Computed values

compound, space group, system, method, calculated minimum vertical band gap [eV], experiment
hawleyite (cadmium sulfide), -, "(110) face, 10.3 Å thick film", HSE06, 2.632, "bulk CdS (zincblende, F-43m): band gap = 2.4 eV (300 K, direct)"
ordered InSe0.75S0.25, "Pmn21, orthorhombic", "two-dimensional crystal, 2-layer", RPBE+D3, 1.292, -
Ga2AlN3, "Immm, orthorhombic", "(010) face, 4.2 Å thick film", PBE0@PBE, 3.162, "Ga2AlN3 (alloy, P63mc): band gap = 4.09 eV (film, photoluminescence peak)"
Ca3SSe2, "P-6m2, hexagonal", "(11-20) face, 10.2 Å thick film", revPBE+D3(BJ), 2.392, -